With r²SCAN, we obtain for BaSrTi2O6 (P4/mmm) (on the lattice of BaSrHf2O6) (remark: doubtful) a mean electron mass of 0.71 electron masses.
With GGA-PBEsol, we obtain for Ga2AlN3 (P3m1) (P3m1 site ordering, fraction of unlike pairs = 33%) an energy of formation of -0.9 eV per atom.
Calculations on NbNiSi (F-43m) with rev-vdW-DF2 (remark: doubtful: it includes the strain energy of another functional's geometry) yield an energy of formation of -0.4 eV per atom.
Calculations on HfTi2N3 (Immm) with GGA-PBE yield an energy of formation of -1.8 eV per atom.
With RPBE, we obtain for ordered Hf0.25Zr0.75O2 (Pmm2) (under uniaxial strain of -2.4% in the [010] direction, other dimensions fixed) (remark: doubtful) a hole mass (harmonic mean over directions) of 1.181 m_e.
Calculations on strontium titanium trioxide (P4mm) with GGA-PBE yield a volume of 12 Å³ per atom. As measured, SrTiO3 (Pm-3m) has a volume of 11.85 Å³/atom (diffraction).
With PET-MAD-S 1.6 (machine-learned potential), we obtain for K2TlIn (F-43m) (-1.6% [110] uniaxial strain) an energy relative to the unstrained cell of 0.542 meV/atom and a uniaxial stress, positive in tension of -0.349 GPa.
Calculations on Co2MoAl (Fm-3m) with LAK (remark: doubtful: it includes the strain energy of another functional's geometry) yield an energy of formation of -0.2 eV per atom.
With MACE-MPA-0+D3(BJ) (machine-learned potential), we obtain for elemental selenium (P3_121) (strained +2.4% in shear between [0001] and [11-20]) (remark: doubtful: it relaxed to a cell whose proportions differ from the given one's by over 8%) an energy relative to the unstrained cell of 0.550 meV/atom and a shear stress of 0.251 GPa.
Calculations on Ti3V2N5 (R-3m) (under uniaxial strain of +3% in the [0001] direction, other dimensions fixed) with PET-OMAD-S (machine-learned potential) yield an energy relative to the unstrained cell of 10.36 meV/atom and a uniaxial stress, positive in tension of 12.32 GPa.
With PET-OMAD-S (machine-learned potential), we obtain for Cu5Hg (P3m1) a volume of 13 Å³ per atom.
Calculations on CaZrO2I2 (P4mm) (at 2 GPa) with GGA-PBEsol (remark: doubtful) yield a hole mass (harmonic mean over directions) of 0.670 m_e.
Calculations on SnGe4STe4 (R3m) with MS2 (remark: doubtful: it includes the strain energy of another functional's geometry) yield an energy of formation of -0.1 eV per atom.
With MACE-MPA-0 (machine-learned potential), we obtain for Ba2SrTi3O9 (P-3m1) (-3% [11-20] uniaxial strain) an energy relative to the unstrained cell of 10.44 meV/atom and a uniaxial stress, positive in tension of -8.820 GPa.
With GFN1-xTB (tight binding), we obtain for Ga2AlP2As (P3m1) a lowest optical phonon at the zone centre (negative if imaginary) of 39.28 cm⁻¹.
Calculations on ZrTi5N6 (C2/m) (-1.2% [010] uniaxial strain) with GGA-PBEsol yield a lattice constant a of 13.20 Å, a lattice constant b of 2.983 Å, a lattice constant c of 6.070 Å, a density of 5.919 g/cm³, a mean distance to the nearest neighbour of 2.083 Å and a shortest distance from Zr to its first shell of neighbours of 2.187 Å.